Simulation summary

formula; symmetry; functional; volume by the RPA [Å³ per atom]; measured
CeRuB2; No. 62; the RPA on the volume (on r2SCAN's orbitals); 12.77; -
Hf5ZrC4; C2/m; the RPA on the volume (on r2SCAN's orbitals); 14.81; -
LiBeAs; No. 129; the RPA on the volume (on r2SCAN's orbitals); 14.44; volume 14.57 Å³/atom (diffraction)
Sr4BiAsO; No. 107; the RPA on the volume (on r2SCAN's orbitals); 29.28; -
Mg2PN3; Cmc21; the RPA on the volume (on r2SCAN's orbitals); 10.79; volume 10.87 Å³/atom (diffraction)
Sr4SbAsO; No. 107; the RPA on the volume (on r2SCAN's orbitals); 28.77; -
LiHP2O6; No. 15; the RPA on the volume (on r2SCAN's orbitals); 11.58; -
Li3SrCuN2; No. 109; the RPA on the volume (on r2SCAN's orbitals); 13.60; -
AlTiNbO6; P42nm; the RPA on the volume (on r2SCAN's orbitals); 10.35; -
Fe5Ni7; No. 12; the RPA on the volume (on r2SCAN's orbitals); 11.48; -
Na3LaO3; No. 221; the RPA on the volume (on PBEsol's orbitals); 16.60; -
Rh7In; No. 225; the RPA on the volume (on r2SCAN's orbitals); 14.41; -
Na2BeB2O5; No. 15; the RPA on the volume (on PBEsol's orbitals); 10.34; volume 10.51 Å³/atom (293 K, diffraction)
Fe7Ni5; P4/mmm; the RPA on the volume (on r2SCAN's orbitals); 11.66; -
2H-YCuO2; No. 194; the RPA on the volume (on r2SCAN's orbitals); 15.37; -
SiP2O7; P21/c; the RPA on the volume (on r2SCAN's orbitals); 9.42; SiP2O7 (P63): volume 11.48 Å³/atom (diffraction)
Ruddlesden-Popper barium orthostannate; No. 139; the RPA on the volume (on r2SCAN's orbitals); 16.31; volume 16.17 Å³/atom (diffraction)
Ca2GaSbN4; No. 31; the RPA on the volume (on r2SCAN's orbitals); 15.36; -
Cs2SiO2(OH)2; P-1; the RPA on the volume (on r2SCAN's orbitals); 16.63; -
B20 nickel monosilicide; No. 198; the RPA on the volume (on r2SCAN's orbitals); 11.40; NiSi (Pnma): volume 12.09 Å³/atom (diffraction)
AgIn3Sb2Te2; No. 115; the RPA on the volume (on r2SCAN's orbitals); 33.78; -
Th3Ni2B2C3; No. 139; the RPA on the volume (on r2SCAN's orbitals); 14.43; -
α-silver antimony sulfide; No. 15; the RPA on the volume (on r2SCAN's orbitals); 23.54; volume 23.17 Å³/atom (diffraction)
Ag3BiTe3; R-3; the RPA on the volume (on r2SCAN's orbitals); 27.82; -